DFT results

LaMg₂As₂ (P-3m1), under biaxial strain of +3% in the (0001) plane; HSE; computed band-gap energy: 0.00 eV
PdPt3Si4 (Pm); HISS; computed band-gap energy: 0.00 eV
ZnZr₆Sb₂ (P-62m), P = 1 GPa; r²SCAN; DOS near E_F (about ±0.2 eV): 0.534 states/eV per atom
AlAu₂F₅ (Immm); GGA-PBEsol; enthalpy of formation: -1.83 eV atom⁻¹
CuMo₂Ti₃ (P4/mmm); GGA-PBEsol; lowest optical-branch frequency at the BZ center (negative for an imaginary mode): 73.10 cm^-1
C22H12S4 (P-1); r²SCAN+rVV10 (remark: doubtful: the cell isn't fully relaxed); cell volume per atom: 10.7 Å3/atom [lab value: volume = 10.92 Å³/atom (93 K, diffraction)]
LuCu6Se8 (Fm-3m); optB86b-vdW; DOS near E_F (about ±0.4 eV): 0.339 states/eV per atom
Ir₃MoTi₂Hf₂ (I-4m2), under biaxial strain of +1% in the (001) plane; GGA-PBEsol; computed band-gap energy: 0.00 eV